iron disilicide (FeSi₂) (Cmce) was studied in r2SCAN, where its longitudinal sound velocity equals 8.75 km s⁻¹, its shear-wave speed equals 5.40 km s⁻¹ and its Debye characteristic temperature equals 770 K. Experiment gives FeSi2 (Cmce) a Debye temperature of 630 K (0 K, calorimetric, heat capacity).
Within LDA, alpha-dysprosium is found to have a longitudinal sound velocity of 2.93 km s⁻¹, a shear-wave speed of 1.66 km s⁻¹ and a Debye characteristic temperature of 180 K. Experiment gives it a longitudinal speed of sound of 2.96 km/s (298 K), a transverse speed of sound of 1720 m/s and a Debye temperature of 186 K.
tetradymite-type Sb2Te2Se (R-3m) was studied in LDA, where its longitudinal sound velocity equals 3.42 km s⁻¹, its shear-wave speed equals 1.99 km s⁻¹ and its Debye characteristic temperature equals 207 K.
Within PBEsol, MgAl2O4 spinel (Fd-3m) is found to have a longitudinal sound velocity of 9.50 km s⁻¹, a shear-wave speed of 5.25 km s⁻¹ and a Debye characteristic temperature of 810 K. Experiment gives it a longitudinal speed of sound of 9.712 km/s (spinel), a transverse speed of sound of 5.522 km/s (spinel, single crystal, 298 K, natural spinel disordered by heat treatment, isotropic average from single-crystal elastic constants, resonant ultrasound) and a Debye temperature of 884 K (spinel, from elastic constants).
tephroite (manganese orthosilicate) was studied in PBEsol, where its longitudinal sound velocity equals 6.56 km s⁻¹, its shear-wave speed equals 3.17 km s⁻¹ and its Debye characteristic temperature equals 469 K. Experiment gives Mn2SiO4 (Pnma) a longitudinal speed of sound of 6.99 km/s (300 K, isotropic average, from elastic constants), a transverse speed of sound of 3.634 km/s (300 K, isotropic average, from elastic constants) and a Debye temperature of 535.2 K (olivine, single crystal, 298 K, from elastic constants, Hill average of single-crystal constants, resonance).
CrB-type ZrNi was studied in LAK, where its longitudinal sound velocity equals 4.98 km s⁻¹, its shear-wave speed equals 2.14 km s⁻¹ and its Debye characteristic temperature equals 268 K. Measurements on it find a Debye temperature of 270 K (CrB type).
Within r2SCAN+rVV10, divanadium carbide (V₂C) (Pbcn) is found to have a longitudinal sound velocity of 8.59 km s⁻¹, a shear-wave speed of 4.65 km s⁻¹ and a Debye characteristic temperature of 700 K. When V2C (phase not stated) is measured, the Debye temperature is 490 K (calorimetric, low-temperature specific heat).
molybdenum (Mo) was studied in revTPSS, where its longitudinal sound velocity equals 6.66 km s⁻¹, its shear-wave speed equals 3.57 km s⁻¹ and its Debye characteristic temperature equals 476 K. Measurements on it find a longitudinal speed of sound of 6.3 km/s, a transverse speed of sound of 3350 m/s (298 K) and a Debye temperature of 380 K (bcc, 298 K).
Within vdW-DF2, gallium antimonide (GaSb) is found to have a longitudinal sound velocity of 3.62 km s⁻¹, a shear-wave speed of 2.18 km s⁻¹ and a Debye characteristic temperature of 222 K. As measured, it has a longitudinal speed of sound of 4.3 km/s, a transverse speed of sound of 2.52 km/s and a Debye temperature of 265 K (bulk value).
Within AM05, hcp cobalt is found to have a longitudinal sound velocity of 6.60 km s⁻¹, a shear-wave speed of 3.63 km s⁻¹ and a Debye characteristic temperature of 552 K. As measured, it has a longitudinal speed of sound of 5798 m/s (hcp, polycrystal), a transverse speed of sound of 3.04 km/s (polycrystal) and a Debye temperature of 385 K (hexagonal, mean value).
corundum-type titanium(III) oxide was studied in r2SCAN+U, where its longitudinal sound velocity equals 7.93 km s⁻¹, its shear-wave speed equals 4.05 km s⁻¹ and its Debye characteristic temperature equals 606 K. When Ti2O3 (R-3c) is measured, the longitudinal speed of sound is 8.523 km/s (α-Al2O3 type, 300 K, Hill average of single-crystal constants, ultrasonic pulse), the transverse speed of sound is 4.529 km/s (α-Al2O3 type, 300 K, Hill average of single-crystal constants, ultrasonic pulse) and the Debye temperature is 689.6 K (α-Al2O3 type (trigonal), single crystal, 300 K, from elastic constants, from Hill average moduli, ultrasonic pulse).
orpiment (arsenic trisulfide) (P2₁/c) was studied in optB88-vdW, where its longitudinal sound velocity equals 3.30 km s⁻¹, its shear-wave speed equals 1.94 km s⁻¹ and its Debye characteristic temperature equals 206 K. Measurements on As2S3 (amorphous) find a longitudinal speed of sound of 2.6 km/s (298 K), a transverse speed of sound of 1.49 km/s (290 K) and a Debye temperature of 450 K (calorimetric, glass, from Cp-T curves up to Tg, ±50 K, heat capacity curves).
spinel LiTi2O4 (Fd-3m) was studied in r2SCAN, where its longitudinal sound velocity equals 7.97 km s⁻¹, its shear-wave speed equals 4.44 km s⁻¹ and its Debye characteristic temperature equals 669 K. When LiTi2O4 (Fd-3m) is measured, the Debye temperature is 657 K (normal spinel, ceramic, calorimetric, specific heat).
Within vdW-DF-cx, tetragonal TlSe (I4/mcm) is found to have a longitudinal sound velocity of 2.40 km s⁻¹, a shear-wave speed of 1.34 km s⁻¹ and a Debye characteristic temperature of 146 K. Experiment gives it a Debye temperature of 180 K (tetragonal).
kagome Fe3Sn2 (R-3m) was studied in vdW-DF-cx, where its longitudinal sound velocity equals 4.84 km s⁻¹, its shear-wave speed equals 2.72 km s⁻¹ and its Debye characteristic temperature equals 360 K.
Within PBE+D3, chalcopyrite cadmium tin arsenide is found to have a longitudinal sound velocity of 3.86 km s⁻¹, a shear-wave speed of 2.02 km s⁻¹ and a Debye characteristic temperature of 219 K. Experiment gives it a transverse speed of sound of 2.06 km/s and a Debye temperature of 223 K (from elastic constants).